{"formula": "sphalerite-type CdSe (110)", "case": "film thickness 8.7 Å", "xc": "LDA", "calculated min. direct gap [eV]": 1.472, "experimental value": "bulk CdSe (zincblende, F-43m): band gap 1.7 eV (300 K)"}
{"formula": "PtO2", "sg": "P63mc", "case": "sheet, 1 layer", "xc": "HSE06@PBE", "calculated bandgap energy [eV]": 3.2, "experimental value": "PtO2 (P-3m1): band gap 1.8 eV (nanostructure, quoted from Jin et al.)"}
{"formula": "InCu3O2", "sg": "P2, No. 3", "xc": "GGA-PBE", "b [Å]": 4.385, "unit cell dimension c [Å]": 9.647, "D_calc [g/cm³]": 5.781, "nearest-neighbor distance averaged over all atoms [Å]": 1.947, "lattice angle β of the conventional cell [degrees]": 102.0, "minimum nearest-neighbour distance [Å]": 1.842}
{"formula": "KAg2AsO4", "sg": "I-42m, No. 121", "xc": "SevenNet-0 (machine-learned potential)", "atomic volume [Å3/atom]": 16, "experimental value": "volume 15.42 Å³/atom (293 K, diffraction)"}
{"formula": "rock-salt ZnO (110)", "case": "film thickness 7.6 Å", "xc": "GGA-PBE", "remark": "doubtful: it includes the strain energy of another functional's geometry", "surface formation energy [J m-2]": 1.4}
{"formula": "CeLaH4", "sg": "R-3m, No. 166", "xc": "GGA-PBE", "remark": "doubtful", "DOS within ~0.4 eV of EF [states/eV per atom]": 1.148, "spin polarisation in the vicinity of the Fermi level [%]": 61.17}
{"formula": "Pt3Zn3Al2", "sg": "Pm, No. 6", "case": "neutral vacancy on the Pt sublattice (site 2 of 3), 32-atom cell, μi = μi(pure element)", "xc": "GGA-PBEsol", "defect formation enthalpy ΔHf [eV]": 1.7}
{"formula": "GdInN2 (11-20)", "sg": "R-3m, No. 166", "case": "film thickness 7.0 Å", "xc": "GGA-PBE", "magnetic moment per atom [μB per atom]": 1.8}
{"formula": "ZrTiSi2", "sg": "Pmn2_1, No. 31", "xc": "SevenNet-0 (machine-learned potential)", "bulk elastic modulus [GPa]": 138}
{"formula": "Si3GeSn2", "sg": "Imm2", "case": "(100) surface, 6.1 Å film, hydrogen-capped", "xc": "LDA", "ionization energy [eV]": 4.5}
{"formula": "ZrB2", "case": "(11-20) film, ~9 Å thick, outermost Zr replaced by Ti", "xc": "LDA", "calculated bandgap energy [eV]": 0.0}
{"formula": "ZnAg5Sb2", "sg": "C2, No. 5", "case": "long dopant–dopant distance", "xc": "PET-OMat-S (machine-learned potential)", "pairwise interaction energy ΔE_int (positive = repulsive) [eV]": -0.081}